Task: estimate the optB88-vdW result for 3R-NbS2 (+1% biaxial strain parallel to (0001)).
Answer: cell volume per atom 20.2 A^3/atom

Q: What does PBEsol give for Mg2Cd2SeTe3 [Fmm2]?
A: The heat of formation is -0.66 eV/atom.

Q: What does r²SCAN give for SnGe4SSe4 [R3m] (uniaxially strained by -3% along [0001]) (remark: without LO-TO splitting)?
A: The highest-frequency Γ mode without LO–TO splitting is 250 cm⁻¹.

Q: What does r²SCAN give for B2 IrAl (uniaxially strained by -0.75% along [001]) (remark: without LO-TO splitting)?
A: The highest-frequency Γ mode without LO–TO splitting is 297 cm⁻¹.

Q: What does HISS give for Na2SrSiO4 [I-42m]?
A: The elastic tensor component C33 is 124.3 GPa, the elastic tensor component C44 is 36.74 GPa, the ω_max(Γ) of the simulation cell is 897.4 cm⁻¹, the Poisson's ratio (Voigt–Reuss–Hill average) is 0.334, the polycrystalline P-wave velocity is 5.816 km s⁻¹ and the shear sound speed (polycrystalline) is 2.902 km s⁻¹.

Task: estimate the HSE06 result for Ba2IrO4 [I4/mmm] (uniaxially strained by -1% along [110]).
Answer: electronic density of states near the Fermi level (within about 0.2 eV) 0.390 states/eV per atom, ΔE vs. the undeformed cell 0.896 meV per atom and uniaxial stress σ (positive in tension) -1.863 GPa

Q: What does r²SCAN give for Zn8PdPt [P4/m]?
A: The electronic density of states near the Fermi level (within about 0.2 eV) is 0.199 states/eV per atom.

Task: estimate the r²SCAN result for Pt3Ni2Cd [P4/mmm].
Answer: net magnetization 0.44 Bohr magnetons per atom

Task: estimate the r²SCAN result for TiAl3 [Pmmm] (on the lattice of NiAl3).
Answer: mean nearest-neighbor separation 2.660 Å and mean bond length between the Ti site and its 12 nearest neighbours 2.697 Å

Task: estimate the HSE12s result for MnGaSi [I4/mmm].
Answer: theoretical E_g 0.00 eV

Task: estimate the r²SCAN result for NbNi3 [Pm-3m].
Answer: cell volume per atom 12.2 A^3/atom
Experimentally, NbNi3 (Pmmn) has a volume of 12.32 Å³/atom (diffraction).

Task: estimate the PET-OMAD-S (machine-learned potential) result for SrAgZn [Imm2] (remark: without LO-TO splitting).
Answer: highest-frequency Γ mode without LO–TO splitting 145 cm⁻¹